{"compound": "calcite calcium carbonate", "method": "MS2", "lattice parameter a [angstrom]": 5.004, "c-axis length [angstrom]": 17.061, "measured": "a = 4.989, c = 17.044 Å (calcite, powder, 300 K, energy-dispersive XRD)"}
{"compound": "α-diniobium carbide", "space_group": "#62", "method": "r2SCANh", "lattice parameter a [angstrom]": 10.950, "b-axis lattice constant [angstrom]": 3.083, "c-axis length [angstrom]": 4.967}
{"compound": "spinel ZnGa2O4", "space_group": "Fd-3m", "method": "vdW-DF-cx", "rigidity modulus μ of the isotropic aggregate [GPa]": 79.9, "aggregate Young's modulus [GPa]": 209, "Poisson's ratio (polycrystalline average)": 0.309, "C11 [GPa]": 249, "C12 [GPa]": 149, "C13 [GPa]": 149, "measured": "Young's modulus = 227 GPa (polycrystal)"}
{"compound": "Sr₂CuO₂Cl₂ (strontium copper oxychloride)", "space_group": "#139", "system": "r²SCAN-relaxed geometry", "method": "r2SCAN with independent particles and HSE06's gap, at long wavelengths", "refractive index (RI)": 1.97, "birefringence Δn": 0.254}
{"compound": "Pb₂NbO₂(SeO₃)₂Cl", "space_group": "#4", "method": "HSE06", "theoretical direct gap E_g^dir [eV]": 3.79}
{"compound": "ilmenite cobalt(II) titanate", "system": "structure optimized with r2SCAN+U", "method": "r2SCANh", "theoretical band gap [eV]": 2.94, "measured": "band gap = 2.28 eV"}
{"compound": "double perovskite lanthanum magnesium titanate", "method": "revPBE", "static ε_r": 39.7, "measured": "static permittivity = 27 (polycrystal, microwave parallel-plate resonator)"}
{"compound": "zircon-type terbium phosphate", "method": "HSE06", "electronic dielectric constant": 3.02}
{"compound": "fluorite-type AuGa₂", "method": "HSEsol", "lattice parameter a [angstrom]": 6.046, "measured": "a = 6.063 Å (diffraction)"}
{"compound": "La₃CuGeSe₇", "space_group": "#173", "method": "rVV10", "heat of formation [eV atom⁻¹]": -1.40}
{"compound": "alpha-quartz-type gallium arsenate", "space_group": "#152", "method": "vdW-DF-cx", "heat of formation [eV atom⁻¹]": -1.54, "measured": "formation enthalpy = -240.6 kcal/mol (298 K)"}
{"compound": "Ba2GdInSe5", "space_group": "Cmc21", "method": "LDA", "lattice parameter a [angstrom]": 4.220, "b-axis lattice constant [angstrom]": 18.377, "c-axis length [angstrom]": 12.991, "measured": "a = 4.269, b = 18.79, c = 13.269 Å (153 K, diffraction, on the paper's own axes)"}
{"compound": "Tl₄PbTe₃", "space_group": "#140", "method": "RPBE", "lattice parameter a [angstrom]": 9.169, "c-axis length [angstrom]": 13.898, "measured": "a = 8.856 Å (tetragonal)"}
{"compound": "CsCl-type ScIr", "method": "vdW-DF2", "heat of formation [eV atom⁻¹]": -1.18, "measured": "formation enthalpy = -180 kJ/mol (give or take 0.031, by direct synthesis calorimetry)"}
{"compound": "PbVO₂(SeO₃)F", "space_group": "#61", "method": "vdW-DF2", "V/N [Å3/atom]": 15.7, "measured": "volume = 14.46 Å³/atom (293 K, diffraction)"}
{"compound": "gaspéite (nickel carbonate)", "method": "r²SCAN", "V/N [Å3/atom]": 8.9, "measured": "volume = 8.98 Å³/atom (diffraction)"}